TASK predicts that MgCN2 (space group R-3m, rhombohedral) ((0001) plane strained biaxially by +0.75%) has a calculated smallest direct gap of 6.514 eV.

optB86b-vdW gives PbCd4S4Se (space group R3m, rhombohedral) a calculated band gap of 1.02 eV.

DFT-r2SCAN gives SnZnCu2Se3S (space group Cm, monoclinic) a volume of 22.2 Å³/atom.

DFT-PBEsol gives Ca4Cs4SbPAs2 (space group I4mm, tetragonal) an energy of formation of -0.85 eV/atom.

DFT-HSE06 gives Sn2Cu2NiAg3 (space group Amm2, orthorhombic) (remark: doubtful: differences from other cells or methods may come from unequal k-meshes, smearings or other settings) a density of states within about 0.2 eV of the Fermi level of 0.305 states/eV per atom.

MGGAC predicts that GaInMgO4 (space group R3m, rhombohedral) ((0001) plane strained biaxially by -3%) has a calculated smallest direct gap of 3.332 eV.

DFT (LDA) predicts that Al3Ir4Ti (space group I4/mmm, tetragonal) (remark: doubtful: it includes the strain energy of another functional's geometry) has an energy of formation of -1.02 eV/atom.

DFT-r2SCAN predicts that GaIn5P4Sb2 (space group C222, orthorhombic) (under uniaxial strain of +0.5% in the [010] direction) has a lowest optical phonon at the zone centre (negative if imaginary) of 46.70 cm⁻¹.

DFT-HSE06 predicts that shcherbinaite (V2O5) ((001) plane strained biaxially by +1%) has a calculated smallest direct gap of 3.661 eV. As measured, unstrained V2O5 (Pmmn) has a smallest direct gap of 2.3 eV (powder, diffuse reflectance).

DFT-PBEsol predicts that AlCuNiNb (space group P63mc, hexagonal) has an elastic constant C33 of 331.8 GPa, an elastic constant C44 of 84.91 GPa, a Poisson's ratio (Hill average) of 0.289, a longitudinal speed of sound in a polycrystal of 6.374 km/s, a transverse speed of sound in a polycrystal of 3.471 km/s and an elastic Debye temperature of 482.7 K.

MGGAC predicts that Sc2IrCu (space group Fm-3m) (+2.4% biaxial strain in the (110) plane, other dimensions held) has a density of states within about 0.2 eV of the Fermi level of 0.561 states/eV per atom and a mean Fermi velocity of 4.845 10⁵ m/s.

DFT-r2SCAN gives BiSbTe3 (space group P21/m, monoclinic) a volume of 36.8 Å³/atom.